Computed values

| crystal | symmetry | system | method | remark | result | measured |
|---|---|---|---|---|---|---|
| Nb4VN5 | I4/mmm, #139 | +3% biaxial strain in the (100) plane | DFT-PBEsol | - | lattice constant c 22.44 Å; density 7.780 g/cm³; mean distance to the nearest neighbour 2.148 Å; shortest distance from Nb to its first shell of neighbours 2.173 Å; longest distance from Nb to its first shell of neighbours 2.352 Å; strain normal to the (100) plane -2.572 % | - |
| Ag5InSnSb | Pmm2 | +1.5% biaxial strain in the (001) plane | DFT-PBEsol | - | lattice constant c 5.076 Å; density 9.497 g/cm³; mean distance to the nearest neighbour 2.897 Å; shortest distance from Sn to its first shell of neighbours 2.906 Å; strain normal to the (001) plane -1.992 % | - |
| LiVF4 | I41md, #109 | +3.6% biaxial strain in the (100) plane | DFT-PBEsol | - | lattice constant c 6.288 Å; density 3.277 g/cm³; mean distance to the nearest neighbour 1.925 Å; shortest distance from F to its first shell of neighbours 1.889 Å; longest distance from F to its first shell of neighbours 2.430 Å; strain normal to the (100) plane -1.629 % | - |
| Al2NP | R3m, #160 | +0.5% uniaxial strain along [1-100] | DFT-r2SCAN | - | lattice constant c 17.34 Å; density 2.736 g/cm³; mean distance to the nearest neighbour 2.025 Å; shortest distance from P to its first shell of neighbours 2.246 Å; longest distance from P to its first shell of neighbours 2.337 Å; mean transverse strain -0.120 % | - |
| Mn2ZrTiO6 | R3, #146 | +1% uniaxial strain along [1-100] | DFT-PBEsol | - | lattice constant c 14.11 Å; density 5.101 g/cm³; mean distance to the nearest neighbour 1.984 Å; shortest distance from Mn to its first shell of neighbours 2.044 Å; longest distance from Mn to its first shell of neighbours 2.312 Å; mean transverse strain -0.358 % | - |
| Mg3SeTe2 | P3m1, #156 | - | DFT-PBEsol | doubtful | lattice constant c 21.77 Å | - |
| YSeH | P-6m2, #187 | +1.2% uniaxial strain along [11-20] | DFT-PBEsol | - | lattice constant c 3.839 Å; density 5.823 g/cm³; mean distance to the nearest neighbour 2.424 Å; shortest distance from H to its first shell of neighbours 2.186 Å; longest distance from H to its first shell of neighbours 2.203 Å; mean transverse strain -0.235 % | unstrained YSeH (P-6m2): c = 3.888 Å |
| Zr2GeSiO8 | I-4 | +1.2% uniaxial strain along [110] | DFT-PBE | - | lattice constant c 10.62 Å; density 5.437 g/cm³; mean distance to the nearest neighbour 1.802 Å; shortest distance from O to its first shell of neighbours 1.673 Å; longest distance from O to its first shell of neighbours 1.791 Å; mean transverse strain -0.391 % | - |
| SnSiC2 | P-4m2 | -1.6% uniaxial strain along [100] | DFT-PBE | - | lattice constant c 4.791 Å; density 5.436 g/cm³; mean distance to the nearest neighbour 1.987 Å; shortest distance from Si to its first shell of neighbours 1.927 Å; longest distance from Si to its first shell of neighbours 1.942 Å; mean transverse strain 0.299 % | - |
| MgCd2S3 | P63mc, #186 | -1% biaxial strain in the (10-10) plane | DFT-PBE | - | lattice constant c 19.98 Å; density 3.848 g/cm³; mean distance to the nearest neighbour 2.507 Å; shortest distance from S to its first shell of neighbours 2.457 Å; longest distance from S to its first shell of neighbours 2.562 Å; strain normal to the (10-10) plane 1.054 % | - |
| Mn2AuIn | P4/mmm, #123 | - | DFT-PBEsol | doubtful | lattice constant c 5.795 Å | - |
| Fe5CoPtNi | P4/mmm, #123 | +1.6% uniaxial strain along [010] | DFT-PBEsol | - | lattice constant c 7.233 Å; density 10.48 g/cm³; mean distance to the nearest neighbour 2.473 Å; shortest distance from Pt to its first shell of neighbours 2.547 Å; longest distance from Pt to its first shell of neighbours 2.651 Å; mean transverse strain -0.716 % | - |